Calculated properties

formula, space group, system, measured, functional, remark, result
Hf2Ru, P4/mmm, "(101) surface, 12.3 Å film", -, hybrid DFT (HSE06), -, density of states within about 0.2 eV of the Fermi energy 0.548 states/eV per atom
Co3PtNi2, -, "slab model of the (001) surface, t ≈ 10 Å, outermost Co atoms replaced with Fe", -, DFT (r2SCAN), -, density of states within about 0.2 eV of the Fermi energy 0.850 states/eV per atom; max. atomic spin moment ms 3.208 μB
SrNbNO2, Ima2, "Ge substituting for N, 1 in 6", undoped SrNbNO2 (perovskite): optical gap = 1.8 eV, hybrid DFT (HSE06), -, theoretical maximum gap around the Fermi energy 0.637 eV; theoretical energy gap between occupied and unoccupied states 0.000 eV
TiNbSe, P4/nmm, "sheet, 2 layers", -, DFT-LDA, -, WF 4.54 eV
hexagonal HfCo2Ga, #194, -, -, DFT (PBEsol), -, bulk elastic modulus 183 GPa
rhombohedral NiAgF2(11-20) slab, #166, 8.7 Å thick layer, -, HISS, -, max. atomic spin moment ms 1.806 μB
orthorhombic SrAg2GaSn(010) slab, #44, 9.0 Å thick layer, -, vdW-DF3-opt2, -, WF 3.91 eV
trigonal Co2AlSi2, #164, "Au_Co, 1 in every 12 substituted", -, MACE-MPA-0 (machine-learned potential), -, ΔE_sub 1.93 eV
rhombohedral ordered Mg0.2Cd0.4Zn0.4Se, #160, -, -, optPBE-vdW, doubtful: it includes the strain energy of another functional's geometry, E_f -0.77 eV per atom
monoclinic ordered InP0.125As0.75Sb0.125, #8, "Sb_As^{×} (site 5 of 6), vs. pure elements, 32 atoms/cell", -, PET-MAD-S 1.6 (machine-learned potential), -, formation energy E_f 0.45 eV
monoclinic NiCu(001) slab, #12, 4.2 Å thick layer, -, DFT (PBEsol), doubtful, spin polarization near EF -59.77 %
rhombohedral Ba3MoO6, #148, -, -, DFT (r2SCAN), -, cell length a 10.30 Å; lattice parameter c 12.00 Å
tetragonal Ta5Mn4Rh, #123, -, -, DFT (r2SCAN), -, V/N 14.5 A^3/atom
tetragonal Ti3Ni2Al, #123, -, -, DFT (PBEsol), -, V/N 14.0 A^3/atom
rhombohedral Hf2NiAl3, #166, "Vac_Ni^{×}, calculated in a cell of 24 atoms", -, DFT (r2SCAN), -, mean outward relaxation of the nearest neighbours around the defect 0.002 Å; maximum host-atom displacement 0.060 Å
B2NP, Pmc21, "(110) surface, 10.0 Å film", -, HLE17, -, valence band maximum below the vacuum level 6.52 eV
monoclinic InSe2, #12, -, -, MACE-MPA-0+D3(BJ) (machine-learned potential), -, bulk elastic modulus 32 GPa
monoclinic Ca2Pt2Sn, #12, "Ge_Sn, 1 in every 6 substituted", -, DFT (PBEsol), -, ΔE_sub 0.02 eV
monoclinic ordered Sb2Se1.5Te1.5, #8, "I_Te (site 2 of 3), 1 in every 9 substituted", undoped Sb2Se1.5Te1.5 (alloy): optical gap = 0.09 eV (optical properties), DFT-LDA, -, theoretical maximum gap around the Fermi energy 0.269 eV; theoretical energy gap between occupied and unoccupied states 0.000 eV
orthorhombic ordered In0.75Ga0.25P, #25, "Vac_Ga^{×}, vs. pure elements, 32 atoms/cell", -, DFT (r2SCAN), -, formation energy E_f 4.79 eV
orthorhombic Ti2VO6, #58, -, -, DFT (PBEsol), -, polycrystalline longitudinal elastic wave velocity vl 7.731 km/s; aggregate shear-wave velocity VS 4.194 km/s; Debye characteristic temperature from elastic data 634.1 K
monoclinic SrYPt2Ga2, #12, "Vac_Sr^{×}, vs. pure elements, 24 atoms/cell", -, DFT (r2SCAN), -, formation energy E_f 3.47 eV
monoclinic Sc5S7, #12, "Vac_S^{×} (site 4 of 4), 36-atom supercell, Sc-rich conditions", -, hybrid DFT (HSE06), doubtful: it includes the strain energy of another functional's geometry, formation energy E_f 0.52 eV
WMoSi2, P4mm, "(110) surface, 11.2 Å film", -, MS-PBEl, doubtful: it includes the strain energy of another functional's geometry, surface energy 2.39 J m⁻²
TiPSe, -, "(001) film, about 12 Å thick (on the ordered crystal's own axes)", -, SOGGA, -, WF 4.90 eV
rhombohedral Ba2PtAl2(11-20) slab, #166, 8.6 Å thick layer, -, DFT-LDA, -, density of states within about 0.2 eV of the Fermi energy 0.888 states/eV per atom
hexagonal TiCoSn, #194, -, -, HSE12, -, density of states within about 0.4 eV of the Fermi energy 0.499 states/eV per atom
YBiO2I2, -, 2D form, -, WC, doubtful, CBM depth below vacuum 4.30 eV
HfTi2Se, -, "slab model of the (110) surface, ~10 Å thick, indexed on the ordered crystal's axes, outermost Ti replaced by V", -, PBEsol+DMFT, -, largest long-lived d-shell local moment in the paramagnetic state 2.304 μB; largest unscreened (instantaneous) d-shell local moment 2.858 μB
LiLa2RuO6, P21/c, -, "ordered moment = 2.2 μB (powder, for Ru, neutron diffraction)", BLYP, not the ground state, max. atomic spin moment ms 1.787 μB
Ni3In, P63/mmc, "V substituting for In, 25% V", -, DFT (PBEsol), -, cell length a 5.180 Å; lattice parameter c 4.142 Å; average bond length at the dopant site (12 nearest neighbors) 2.547 Å; change in average atomic volume -3.782 %
hexagonal TaAgS2(10-10) slab, #194, 14.2 Å thick layer, -, DFT (r2SCAN), -, surface energy 1.06 J m⁻²